DFT results

HSE06@PBE run on ordered Cd0.5Zn0.5Se (11-20) surface [P3m1, #156], 6.2-Å-thick slab finished: calculated lowest direct bandgap = 2.785 eV [lab value: bulk Cd0.5Zn0.5Se (alloy, F-43m): band gap 2.1 eV (experimental value quoted from Adachi's 2009 compilation)]
optB86b-vdW run on Ge2PbSi [Pmn2_1, #31], Bi-on-Pb substitution (Bi_Pb), 12.5% Bi-doped finished: average DOS within approximately ±0.4 eV of the Fermi level = 0.195 states/eV per atom
SevenNet-l3i5 (machine-learned potential) run on MoSi6W2 [Fmmm, #69], neutral W-site vacancy (V_W), 27-site supercell, all Δμ = 0 relative to the elemental phases finished: formation energy = 2.82 eV
PET-OMAD-S (machine-learned potential) run on C40 NbSi2 [P6222], (0001) surface, 6.6 Å film finished: surface energy γ = 2.13 J/m²